Calculated properties

We ran PBE on Sb substituting for Sn (site 1 of 2) in HfSn2GeO8 in Cmm2 (1 in 4) and found that its cell length a is 6.738 angstrom, its b-axis lattice constant is 6.764 angstrom, its length of lattice vector c is 6.360 angstrom, its doped-site bond distance d_avg, averaged over the 6 nearest neighbours is 2.114 angstrom and its relative change in volume per atom is 1.386 %. When a (0001) slab of trigonal Au2Cu in P-3m1 (d_slab = 19.8 Å) is calculated with PW91, the work function Φ is 4.65 eV. When a (10-10) slab of hexagonal SnC (tin carbide) in P6_3mc (H-passivated thin film, t = 6.2 Å) is calculated with PBEsol, the electron affinity (EA) is 2.50 eV. We ran r2SCAN on the V_La (q = 0) defect in tetragonal LaYCu2Sb4 in P4mm (cell size N_atoms = 32) and found that its N(E) within ~0.4 eV of E_F is 0.335 states/eV per atom. When a 2D sheet of rhombohedral ScSbSeTe2 in R3m (N = 2 layers) is calculated with LDA (remark: doubtful), the VBM depth below vacuum is 4.32 eV. We ran LDA on a sheet of alpha-SnSe in Pnma (4 layers) and found that its electron affinity (EA) is 3.97 eV. Measurements on SnSe (orthorhombic (GeS-type, Pnma)) find an electron affinity of 4.03 eV ((100) face, photoemission plus optical absorption). We ran r2SCAN on a (1 1 0) slab of tetragonal Si2SnGe in P4/mmm (d_slab = 10.9 Å) and found that its N(E) within ~0.2 eV of E_F is 0.385 states/eV per atom. When orthorhombic Ge2ScSb3Se4Te4 in C222 is calculated with PBE, the N(E) within ~0.4 eV of E_F is 0.287 states/eV per atom. When the (001) surface of galena (PbS) in Fm-3m (15.0 Å film) is calculated with r2SCAN, the electron affinity (EA) is 3.42 eV. Experimentally, PbS (Fm-3m) has an electron affinity of 4.6 eV (300 K). When a (0 1 0) slab of monoclinic CoNiGeSi in P2_1/m (d_slab = 9.7 Å) is calculated with PBEsol, the computed VBM–CBM gap is 0.00 eV. We ran HSE06@PBE on a (1 0 0) slab of orthorhombic SnSi2Ge3 in Pmn2_1 (H-passivated thin film, t = 8.2 Å) and found that its electron affinity (EA) is 3.12 eV. When orthorhombic Ti5NiBSi2 in Amm2 is calculated with MACE-MPA-0 (machine-learned potential), the Voigt–Reuss–Hill shear modulus is 88.62 GPa, the E_VRH is 222.2 GPa, the frequency of the highest optical mode at Γ in the computed cell is 462.6 1/cm, the ΔE_mix vs. P-62m Ti6BSi2 and P-62m Ni6BSi2 is -46.84 meV atom⁻¹, the ν_VRH is 0.254 and the longitudinal sound speed in the polycrystalline material is 7.428 km/s. When the S_F defect (site 3 of 3) in rhombohedral Ba2HF3 in R3m (1 of 12 replaced) is calculated with PBEsol, the cell length a is 4.401 angstrom, the length of lattice vector c is 22.13 angstrom, the doped-site bond distance d_avg, averaged over the 4 nearest neighbours is 2.872 angstrom and the relative change in volume per atom is 5.028 %. When a (10-10) slab of hexagonal HgS (mercury sulfide) in P6_3mc (d_slab = 10.8 Å) is calculated with LDA, the work function Φ is 5.21 eV. We ran WC on a (0 0 1) slab of Ir (iridium) (d_slab = 5.8 Å) and found that its computed VBM–CBM gap is 0.00 eV. Measurements on bulk Ir (Fm-3m) find a band gap of 0 eV (a metal, no gap). We ran PW91 on a (1 0 0) slab of orthorhombic WMo in Cmmm (d_slab = 9.4 Å) and found that its work function Φ is 3.46 eV.